In experiments on EuAuSb (P63/mmc), a = 4.669, c = 8.486 Å (diffraction).
Task: estimate the BLYP result for EuAuSb (P63/mmc, hexagonal).
Answer: lattice constant a 4.834 Å and lattice constant c 8.763 Å

Experiment gives Cu2CoSnS4 (I-42m) a = 5.396, c = 10.789 Å (X-ray powder diffraction).
Q: What does r2SCANh give for stannite-type Cu2CoSnS4?
A: The lattice constant a is 5.385 Å and the lattice constant c is 10.777 Å.

Experiment gives Sc5Si3 (P63/mcm) a = 7.861, c = 5.812 Å (cell quoted from ICSD entry 23932).
Task: estimate the vdW-DF-cx result for Sc5Si3 (P63/mcm, hexagonal).
Answer: lattice constant a 7.842 Å and lattice constant c 5.762 Å

As measured, LiYF4 (I41/a) has a = 5.197, c = 10.735 Å.
Q: What does HSE06 give for scheelite LiYF4?
A: The lattice constant a is 5.174 Å and the lattice constant c is 10.746 Å.

Experiment gives NaInSe2 (R-3m) a = 3.972, c = 20.89 Å (CsCl2I type).
Task: estimate the r2SCAN0 result for NaInSe2 (R-3m, rhombohedral).
Answer: lattice constant a 3.975 Å and lattice constant c 20.799 Å

As measured, Ti3Au (Pm-3n) has a = 5.089 Å (A15).
Task: estimate the r2SCAN result for β-Ti3Au (Pm-3n, cubic).
Answer: lattice constant a 5.083 Å

Q: What does optB88-vdW give for K3SmAs2S8 (C2/c, monoclinic)?
A: The lattice constant a is 10.394 Å, the lattice constant b is 18.688 Å, the lattice constant c is 8.765 Å and the cell angle β is 116.30 degrees.

Task: estimate the RPBE result for Mo5Ge3 (P63/mcm, hexagonal).
Answer: lattice constant a 7.490 Å and lattice constant c 5.169 Å

Q: What does LAK give for NaB3O5 (P21/c, monoclinic)?
A: The lattice constant a is 8.843 Å, the lattice constant b is 11.097 Å, the lattice constant c is 12.040 Å and the cell angle β is 90.28 degrees.

Measurements on YCu (Pm-3m) find a = 3.476 Å (CsCl type, 298 K).
Task: estimate the r2SCAN+D3 result for YCu (Pm-3m).
Answer: lattice constant a 3.438 Å

Measurements on Mg2SiO4 (Pnma) find a = 10.194 Å (single crystal, 296 K, back-reflection Weissenberg X-ray, on the paper's own axes).
Q: What does r2SCAN+D4 give for forsterite (Mg2SiO4) (Pnma, orthorhombic)?
A: The lattice constant a is 10.187 Å, the lattice constant b is 5.965 Å and the lattice constant c is 4.746 Å.

Task: estimate the BEEF-vdW result for K2Au2SnS4 (P-1, triclinic).
Answer: lattice constant a 7.521 Å, lattice constant b 8.513 Å, lattice constant c 9.510 Å, cell angle α 71.31 degrees, cell angle β 82.02 degrees and cell angle γ 67.80 degrees

When RuSe2 (Pa-3) is measured, a = 5.93 Å (C2 (pyrite type), diffraction).
Q: What does r2SCAN give for cubic RuSe2?
A: The lattice constant a is 5.968 Å.

Experimentally, Ag2WO4 (Fd-3m) has a = 9.335 Å (powder X-ray diffraction).
Q: What does r2SCANh give for γ-Ag2WO4?
A: The lattice constant a is 9.346 Å.

Task: estimate the vdW-DF2 result for orthorhombic Al2W3O12.
Answer: lattice constant a 12.852 Å, lattice constant b 9.256 Å and lattice constant c 9.334 Å

As measured, RuGa (Pm-3m) has a = 3.01 Å (diffraction).
Task: estimate the SCAN result for B2 RuGa (Pm-3m).
Answer: lattice constant a 2.986 Å

Experimentally, TiF3 (R-3c) has a = 5.434, c = 13.642 Å (diffraction).
Q: What does SCAN give for rhombohedral TiF3 (R-3c, rhombohedral)?
A: The lattice constant a is 5.520 Å and the lattice constant c is 13.532 Å.

Measurements on Cu4O3 (I41/amd) find a = 5.84, c = 9.93 Å (paramelaconite, tetragonal).
Q: What does PBE give for Cu4O3 (I41/amd, tetragonal)?
A: The lattice constant a is 5.923 Å and the lattice constant c is 9.856 Å.

Experiment gives RuAs2 (Pnnm) a = 5.41, b = 6.17 Å (on the paper's own axes).
Task: estimate the r2SCAN result for marcasite-type RuAs2 (Pnnm).
Answer: lattice constant a 5.435 Å, lattice constant b 6.202 Å and lattice constant c 3.001 Å

When Ta2Al (P42/mnm) is measured, a = 9.828, c = 5.232 Å (Nb2Al type).
Task: estimate the optB88-vdW result for sigma-Ta2Al (P42/mnm, tetragonal).
Answer: lattice constant a 9.918 Å and lattice constant c 5.208 Å

Experimentally, SrCrO4 (P21/c) has a = 7.065, b = 7.376, c = 6.741 Å (monazite-type, P21/n setting, powder XRD, on the paper's own axes).
Task: estimate the HSE06 result for monoclinic SrCrO4.
Answer: lattice constant a 6.757 Å, lattice constant b 7.421 Å, lattice constant c 8.606 Å and cell angle β 126.14 degrees

Q: What does r2SCAN give for Y5Pb3 (P63/mcm, hexagonal)?
A: The lattice constant a is 9.038 Å and the lattice constant c is 6.666 Å.

Experimentally, NaH (Fm-3m) has a = 4.897 Å (NaCl type).
Task: estimate the vdW-DF3-opt2 result for NaCl-type NaH.
Answer: lattice constant a 4.789 Å

When CsGeB3O7 (Pna21) is measured, a = 9.542, b = 9.823, c = 7.009 Å (293 K, diffraction, on the paper's own axes).
Task: estimate the revPBE+D3 result for CsGeB3O7 (Pna21, orthorhombic).
Answer: lattice constant a 9.688 Å, lattice constant b 9.914 Å and lattice constant c 7.067 Å

Experimentally, FeSe2 (Pnnm) has a = 4.783, b = 5.777, c = 3.579 Å (50 K, diffraction, on the paper's own axes).
Task: estimate the B3LYP result for marcasite-type FeSe2 (Pnnm, orthorhombic).
Answer: lattice constant a 4.857 Å, lattice constant b 5.909 Å and lattice constant c 3.694 Å

In the lab, Nb5Ga3 (I4/mcm) shows a = 10.32, c = 5.06 Å (W5Si3 type).
Task: estimate the LDA result for Nb5Ga3 (I4/mcm, tetragonal).
Answer: lattice constant a 10.170 Å and lattice constant c 4.976 Å

In the lab, Nd2Zr2O7 (Fd-3m) shows a = 10.661 Å (pyrochlore).
Q: What does optB88-vdW give for Nd2Zr2O7 (Fd-3m)?
A: The lattice constant a is 10.736 Å.

Q: What does OFR2 give for Na2CdGe2Se6 (Cc, monoclinic)?
A: The lattice constant a is 7.530 Å, the lattice constant b is 13.169 Å, the lattice constant c is 12.069 Å and the cell angle β is 98.51 degrees.

Task: estimate the revPBE+D3 result for TlAsSe2 (P21/c, monoclinic).
Answer: lattice constant a 6.183 Å, lattice constant b 23.270 Å, lattice constant c 12.105 Å and cell angle β 106.25 degrees

In the lab, Tl3PS4 (Pnma) shows a = 8.733, b = 10.849, c = 8.959 Å (diffraction, on the paper's own axes).
Task: estimate the HSE06 result for Tl3PS4 (Pnma).
Answer: lattice constant a 9.187 Å, lattice constant b 10.965 Å and lattice constant c 9.334 Å

When NaSi3BO8 (P-1) is measured, a = 7.839, b = 12.373, c = 6.807 Å (triclinic feldspar, B ordered in T1o, single crystal, 300 K, C-1 setting, single-crystal X-ray diffraction, on the paper's own axes).
Q: What does B3LYP give for NaSi3BO8 (P-1, triclinic)?
A: The lattice constant a is 6.858 Å, the lattice constant b is 7.277 Å, the lattice constant c is 7.502 Å, the cell angle α is 115.01 degrees, the cell angle β is 100.82 degrees and the cell angle γ is 106.95 degrees.

Experiment gives BiMnO3 (C2/c) a = 9.541, b = 5.613, c = 9.863 Å (polycrystal, 300 K, neutron powder diffraction, on the paper's own axes).
Task: estimate the rev-vdW-DF2 result for monoclinic perovskite BiMnO3 (C2/c, monoclinic).
Answer: lattice constant a 9.561 Å, lattice constant b 5.541 Å, lattice constant c 9.696 Å and cell angle β 108.70 degrees